## BiSb3Te6 in Pm
PET-MAD-S 1.6+D3(BJ) (machine-learned potential) results
lowest optical phonon at the zone centre (negative if imaginary): 40.84 cm⁻¹

## NbO6Pb2Ti in Pmm2
HSE06 hybrid DFT results
calculated band gap: 0.00 eV

## Al6NbTi in Cmmm
DFT (PBEsol) results
mean distance from Ti to its 12 nearest neighbours: 2.812 Å

## FeMnNi2 in P4/mmm, (110)-oriented surface, 7.4 Å thin film
DFT (PBE) results
largest spin moment on one atom: 3.942 μB

## Cu3Al in Pmmn, neutral Cu-on-Al antisite, 32-atom cell, Al-rich
DFT (PBEsol) results
formation energy: 1.09 eV

## LiH2N in Fddd, Si substituting for N, 12.5% Si
DFT (PBE) results
lattice constant a: 7.141 Å
lattice constant b: 7.750 Å
lattice constant c: 10.62 Å
mean distance from the doped site to its 2 nearest neighbours: 1.526 Å
change in volume per atom: 11.52 %

## 3R-WS2 in R3m, sheet, 1 layer
optB88-vdW results
calculated band gap: 1.93 eV
experimental value: WS2 (R3m): optical gap 2.02 eV (film, 1 layer, photoluminescence band centre)

## O6SSeSn4 in R3m
DFT-LDA results
mean electron effective mass: 0.28 electron masses

## 1T-SnSe2 in P-3m1, sheet, 1 layer
PBE+D3(BJ) results
hole mass (harmonic mean over directions): 0.374 m_e

## HfN8Zr7 in C2/m
DFT (PBE) results
calculated band gap: 0.00 eV

## Al2Ga3InP6 in P3m1, V_P (q = 0) (site 4 of 6), supercell of 36 atoms
DFT (PBE) results
remark: doubtful
net spin moment of the cell: 0.250 μB
largest spin moment on one atom: 0.028 μB

## Al2AsInSr in P3m1, Sb_As, 1 out of 6
DFT (PBEsol) results
density of states within about 0.4 eV of the Fermi level: 0.370 states/eV per atom